Simulation summary

| compound | symmetry | system | functional | result | measured |
|---|---|---|---|---|---|
| Sc2Ge3Br | Cmcm | - | r2SCAN+rVV10 | bulk modulus 51 GPa | - |
| ZnAgZr(11-20) slab | No. 194 | slab: large | RPBE | adsorption energy of H by RPBE -0.71 eV; adsorption energy of CO by RPBE -1.64 eV; adsorption energy of H less that of CO by RPBE 0.94 eV | - |
| Zr2HfN3(112) slab | No. 139 | - | r2SCAN+rVV10 | work function 2.50 eV | - |
| PrIr4Hg2B2 | P-31m | - | r²SCAN | energy of formation -0.45 eV per atom | - |
| ZnY7S5 | No. 63 | - | r²SCAN | net moment 0.00 μB per atom | - |
| Li3SbTe3 | P213 | - | r2SCAN+D4 | net moment 0.00 μB per atom | - |
| Cd3MgCa8As4Te6 | No. 156 | - | r2SCAN+rVV10 | density 4.70 g/cm³; energy above competing phases 2 meV/atom; cohesive energy 3.74 eV/atom | - |
| YBi3O6 | P-1 | - | r2SCAN+U | bulk modulus 36 GPa | - |
| Ga3Ni2 | No. 164 | - | r²SCAN | energy of formation -0.43 eV per atom | - |
| Cu3Sb | No. 194 | - | r2SCAN+rVV10 | density 9.04 g/cm³; energy above competing phases 80 meV/atom; cohesive energy 3.72 eV/atom; states at Fermi level 0.23 per eV per atom | - |
| TiHf29O32N18 | No. 8 | neutral vacant nitrogen site, N-rich growth conditions | r²SCAN | defect formation energy 4.88 eV | - |
| black ZnP2 | - | - | r²SCAN | bulk modulus 76 GPa | bulk modulus = 64.5 GPa (single crystal, ultrasonic velocities) |